Formula	Space group	Method	Result	measured
AlB2-type hafnium diboride	P6/mmm	DFT-PBEsol	single-crystal elastic constant C33 468.9 GPa; single-crystal elastic constant C44 276.7 GPa; Voigt-Reuss-Hill Poisson ratio ν_VRH 0.133; polycrystalline longitudinal elastic wave velocity v_l 7.273 km s⁻¹; transverse elastic wave velocity in the polycrystal 4.734 km s⁻¹; Debye temperature from elastic wave velocities 723.8 K	Poisson's ratio 0.12 (polycrystal), Debye temperature 499 K (calorimetric, low-temperature heat capacity)
LiTaO2	P63/mmc	DFT-PBEsol	single-crystal elastic constant C33 257.7 GPa; single-crystal elastic constant C44 65.61 GPa; highest zone-center phonon frequency of the computed cell 679.9 cm-1; Voigt-Reuss-Hill Poisson ratio ν_VRH 0.227; polycrystalline longitudinal elastic wave velocity v_l 5.810 km s⁻¹; transverse elastic wave velocity in the polycrystal 3.453 km s⁻¹	-
Ca2Pb2AsP	P4mm	DFT-PBEsol	single-crystal elastic constant C33 67.12 GPa; single-crystal elastic constant C44 17.73 GPa; highest zone-center phonon frequency of the computed cell 305.2 cm-1; Voigt-Reuss-Hill Poisson ratio ν_VRH 0.280; polycrystalline longitudinal elastic wave velocity v_l 3.457 km s⁻¹; transverse elastic wave velocity in the polycrystal 1.912 km s⁻¹	-
LaVN₂	P4/mmm	DFT-PBEsol	single-crystal elastic constant C33 242.0 GPa; single-crystal elastic constant C44 114.3 GPa; highest zone-center phonon frequency of the computed cell 531.7 cm-1; Voigt-Reuss-Hill Poisson ratio ν_VRH 0.220; polycrystalline longitudinal elastic wave velocity v_l 7.292 km s⁻¹; transverse elastic wave velocity in the polycrystal 4.370 km s⁻¹	-